{"compound": "SnHgSe2", "space_group": "P63mc", "method": "HISS+SOC", "calculated band gap [eV]": 0.72}
{"compound": "WAlO4", "space_group": "Cmmm", "method": "HSE03", "calculated band gap [eV]": 0.00}
{"compound": "Sr4GeTe5", "space_group": "I4/mmm", "method": "r²SCAN+SOC", "formation energy [eV/atom]": -1.56}
{"compound": "PtAg2Cu", "space_group": "Cmmm", "method": "HSE06", "density of states within about 0.2 eV of the Fermi level [states/eV per atom]": 0.256, "mean Fermi velocity [10⁵ m/s]": 9.981, "shear modulus (Hill average) [GPa]": 43.23, "Young's modulus (Hill average) [GPa]": 117.0, "Poisson's ratio (Hill average)": 0.354, "longitudinal speed of sound in a polycrystal [km/s]": 3.897}
{"compound": "Nb3Rh", "space_group": "Pm-3n", "system": "+0.75% (001) biaxial strain", "lab value": "unstrained Nb3Rh (Pm-3n): volume 16.73 Å³/atom (diffraction)", "method": "PET-MAD-S 1.6 (machine-learned potential)", "volume [Å³/atom]": 17.2}
{"compound": "LaIn2BiTe3S", "space_group": "Pm", "method": "B3PW91", "calculated band gap [eV]": 1.11}
{"compound": "CdSi", "space_group": "Cmcm", "method": "PBEsol", "volume [Å³/atom]": 21.6}
{"compound": "Pb2BO3Br", "space_group": "P321", "method": "r2SCAN", "volume [Å³/atom]": 20.9}
{"compound": "Ga3AlSb3As", "space_group": "Cm", "method": "r2SCAN", "hole mass (harmonic mean over directions) [m_e]": 0.114, "highest zone-centre vibration of the computed cell [cm⁻¹]": 333.7}
{"compound": "InAlGa2O6", "space_group": "Cm", "method": "PBEsol", "volume [Å³/atom]": 11.1}
{"compound": "Mg2Zr2Zn", "space_group": "I4/mmm", "method": "WC", "formation energy [eV/atom]": -0.12}
{"compound": "CaScGa", "space_group": "P63/mmc", "method": "r2SCAN", "volume [Å³/atom]": 23.6}
{"compound": "ZnTiTa", "space_group": "P4/nmm", "method": "SG4", "volume [Å³/atom]": 16.2}
{"compound": "beryllium peroxide", "space_group": "Pa-3", "method": "LDA", "remark": "without LO-TO splitting", "highest zone-center phonon frequency [cm-1]": 964}
{"compound": "Mo4S5Se3", "space_group": "P3m1", "method": "rVV10", "remark": "without LO-TO splitting", "highest zone-center phonon frequency [cm-1]": 437}
{"compound": "GeV2C2Sn", "space_group": "P3m1", "method": "TPSS", "remark": "doubtful: the cells may be in different spin or electronic states, so their differences needn't come from the stated change", "density of states within about 0.2 eV of the Fermi level [states/eV per atom]": 0.831, "spin polarisation near the Fermi level [%]": -33.60, "largest spin moment on one atom [μB]": 1.714}
{"compound": "SrCaPt2Ga2", "space_group": "P-3m1", "system": "keeping the SrYPt2Ga2 lattice", "method": "LDA (VWN)", "density of states within about 0.2 eV of the Fermi level [states/eV per atom]": 0.587}
{"compound": "NaRhSe2", "space_group": "R3m", "method": "PBEsol+DMFT", "largest lasting moment of a d shell in the paramagnet [μB]": 0.035, "largest instantaneous moment of a d shell [μB]": 1.163}
{"compound": "Ta3Rh5", "space_group": "Amm2", "system": "keeping the Mo3Rh5 lattice", "method": "r2SCAN", "remark": "doubtful: the average over energy may be far from the value at the Fermi level itself, and can even change the other way", "density of states within about 0.2 eV of the Fermi level [states/eV per atom]": 0.730}
{"compound": "InAl2B2N5", "space_group": "Imm2", "system": "uniaxially strained by -1.5% along [001]", "method": "HSE06", "volume [Å³/atom]": 9.1}
{"compound": "Mo4C2SiGe", "space_group": "P-6m2", "method": "PBEsol", "volume [Å³/atom]": 12.8}
{"compound": "AgAlSiS4", "space_group": "I-4", "method": "PBEsol", "static dielectric constant": 8.0}
{"compound": "PtPbF6", "space_group": "R-3", "method": "HSE12s", "remark": "doubtful: it relaxed to a cell whose proportions differ from the given one's by over 8%", "mean electron effective mass [m_e]": 0.82}
{"compound": "HfNbC", "space_group": "Pmn21", "method": "r²SCAN+SOC", "density of states within about 0.2 eV of the Fermi level [states/eV per atom]": 0.361}